Calculated properties

When Au2Br3Cl (Pm) is calculated with BEEF-vdW, the volume is 33.7 Å³ per atom.
When GeLi₂S₄Si (Fmm2) is calculated with GGA-PBEsol, the computed band gap is 1.32 eV.
We ran LDA on GeO₅Sr₃ (P4̄3m) (at 5 GPa) and found that its volume is 15.1 Å³ per atom.
When BiNa₂Te₄Y (P2/m) (-2% biaxial strain in the (100) plane) is calculated with GW (G₀W₀@r2SCAN), the computed band gap is 2.27 eV.
When ZrHfAg (P4/nmm) is calculated with SG4, the volume is 20.2 Å³ per atom.
When AsK₂Na (F4̄3m) is calculated with GGA-PBEsol, the bulk modulus is 19 GPa.
When In₂Lu₃YZn₂ (P4̄m2) is calculated with PET-OMat-S (machine-learned potential), the transverse speed of sound in a polycrystal is 1.789 km/s and the elastic Debye temperature is 207.4 K.
We ran WC on BaBrCaP (R3m) and found that its computed band gap is 1.36 eV.
When Ba2N2Cl (C2/c) is calculated with PET-OMAD-S (machine-learned potential), the shear modulus (Hill average) is 20.15 GPa, the Young's modulus (Hill average) is 51.47 GPa, the highest zone-centre vibration of the computed cell is 1309 cm⁻¹, the Poisson's ratio (Hill average) is 0.277, the longitudinal speed of sound in a polycrystal is 3.643 km/s and the transverse speed of sound in a polycrystal is 2.022 km/s.
We ran evGW0@r2SCAN on chalcopyrite N₂SnZn (at 5 GPa) and found that its computed smallest direct gap is 1.095 eV.
We ran MACE-MPA-0 (machine-learned potential) on AlAsPTl (P3m1) and found that its lowest optical phonon at the zone centre (negative if imaginary) is 28.45 cm⁻¹.
When Cu₂MnSe₃SnTe (Cm) is calculated with r²SCAN, the energy of formation is -0.43 eV per atom.
We ran GGA-PBEsol on Rb3AgO2 (Ibam) and found that its energy of formation is -0.88 eV per atom.
We ran N12-SX on WC-type TeZr and found that its density of states within about 0.2 eV of the Fermi level is 0.066 states/eV per atom.
We ran r²SCAN on AuPdTi (I4mm) (-1% biaxial strain in the (110) plane) (remark: without LO-TO splitting) and found that its top optical phonon is 223 cm⁻¹.
We ran HSE12s on Co₃NiRh₂ (C2/m) (+2% uniaxial strain along [001]) (remark: doubtful: the cell isn't fully relaxed) and found that its density of states within about 0.2 eV of the Fermi level is 0.275 states/eV per atom, its spin polarisation near the Fermi level is -3.23 %, its largest spin moment on one atom is 2.543 μB, its energy relative to the unstrained cell is 5.789 meV/atom and its uniaxial stress, positive in tension is 1.354 GPa.
When NbAu (Pmma) is calculated with HSE06 (remark: doubtful), the mean Fermi velocity is 5.219 10⁵ m/s.
When MgMoN2 (P63mc) is calculated with PET-OMat-S (machine-learned potential), the volume is 11.0 Å³ per atom. Experiment gives MgMoN2 (P63/mmc) a volume of 9.68 Å³/atom (298 K, diffraction).
We ran rVV10 on Ag₂Y (I4/mmm) and found that its volume is 22.0 Å³ per atom.
When CaCuO2 (P4/mmm) (+2% uniaxial strain along [100]) is calculated with GGA-PBEsol, the density of states within about 0.2 eV of the Fermi level is 0.179 states/eV per atom, the mean Fermi velocity is 6.613 10⁵ m/s, the energy relative to the unstrained cell is 3.341 meV/atom and the uniaxial stress, positive in tension is 4.542 GPa.
When MoO₅Si (C2/c) is calculated with r2SCAN+D3(BJ), the mean electron mass is 1.10 electron masses.
We ran GGA-PBEsol on BaSrIr2Ge6 (Amm2) (remark: without LO-TO splitting) and found that its top optical phonon is 247 cm⁻¹.
When Ag₅Ir₂ (C2/m) is calculated with BLYP, the volume is 17.9 Å³ per atom.
We ran r2SCAN+D3(BJ) on 1T-PtS₂ (+2.25% shear strain between [1-100] and [0001]) and found that its energy relative to the unstrained cell is 0.740 meV/atom and its shear stress is 0.554 GPa.